Computed values

formula; space group; system; method; mean atomic volume [Å^3/atom]; experiment
α-Ti; P63/mmc; -; LDA; 16.2; volume 17.66 Å³/atom (diffraction)
Sr2ZrTiO6 (strontium zirconium titanium oxide); Amm2, No. 38; -; SevenNet-l3i5+D3(BJ) (machine-learned potential); 13.5; -
S1 Se7 Sn2 Zr2; Cm, No. 8; biaxial ε∥ = -3%, (100) plane; PBE+D3(BJ); 24.1; -
Al1 Cd1 Ga3 Mg1 O8; R3m, No. 160; -; PBEsol; 10.8; -